First-principles data

| Compound | Space group | Case | Theory | Calculated band-gap energy [eV] | experimental value |
|---|---|---|---|---|---|
| orthorhombic Pb2CdS3 | Amm2 | - | DFT-HSE06 | 1.21 | - |
| trigonal Ti3VC2P2 | P-3m1 | under uniaxial strain of +3.6% in the [0001] direction | DFT-r2SCAN | 0.00 | - |
| monoclinic Mg2As2O7 | C2/m | at the lattice parameters of Mg2Ta2O7 | DFT-HSE06 | 4.30 | - |
| orthorhombic Sc4Te3Se | Cmmm | under uniaxial strain of +2.4% in the [100] direction | DFT-HSE06 | 0.00 | - |
| hexagonal Ta4SnC2As | P-6m2 | +2.4% biaxial strain in (0001), no Poisson relaxation | r2SCAN-L | 0.00 | - |
| orthorhombic TaNbN2 | Imm2 | -1% (001) biaxial strain | HSE06@PBE | 0.80 | - |
| orthorhombic Bi2Te3 | Fdd2 | +2% biaxial strain in (100), no Poisson relaxation | MVS | 0.88 | unstrained Bi2Te3 (R-3m): band gap = 0.15 eV (0 K) |
| Sr2CdPBi | Cmc21 | - | DFT-PBEsol | 0.22 | - |
| tetragonal Ba2IrO4 | I4/mmm | +2% (001) biaxial strain | rev-vdW-DF2 | 0.00 | Ba2IrO4 (I4/mmm): band gap = 0.11 eV (film, 295 K, optical absorption edge) |
| rhombohedral Sc2SeTe2 | R-3m | - | DFT-r2SCAN | 0.47 | - |
| rhombohedral HgInSbSe | R3m | at the lattice parameters of CdInSbSe | HSEsol | 0.00 | - |
| tetragonal Cu2CdGeTe4 | I-4 | -3% (001) biaxial strain | DFT-HSE06 | 0.41 | - |
| tetragonal Ag2MgSiO4 | I-4 | at a pressure of 2 GPa | DFT-HSE06 | 2.37 | - |
| rhombohedral PbZrN2 | R-3m | - | evGW0@r2SCAN | 0.29 | - |
| tetragonal Nb5Ni2 | I4/mmm | at the lattice parameters of Nb5Pd2 | HSEsol | 0.00 | - |
| TaPd2Cu | P4/mmm | on the lattice of TaAu2Cu | DFT-r2SCAN | 0.00 | - |
| In7P2As2Sb3 | R3m | - | DFT-r2SCAN | 0.00 | - |
| orthorhombic Ba2ZnS3 | Pnma | - | GW (G₀W₀@r2SCAN) | 3.26 | band gap = 3.18 eV (powder, optical absorption spectrum) |
| Nb2RuMo | P4/mmm | - | DFT-PBEsol | 0.00 | - |
| rhombohedral GeSi2C2 | R3m | - | rev-vdW-DF2 | 0.00 | - |
| tetragonal AgCuBi | I4/mmm | under uniaxial strain of +2.4% in the [100] direction | PBEsol+D3(BJ) | 0.00 | - |
| rhombohedral Hf5C3P2 | R-3m | - | DFT-HSE06 | 0.00 | - |
| C3H5N5 | P21/c | at 2 GPa | PBEsol+D3(BJ) | 3.40 | - |
| Pd2Se3 | R-3m | - | HSEsol | 0.00 | - |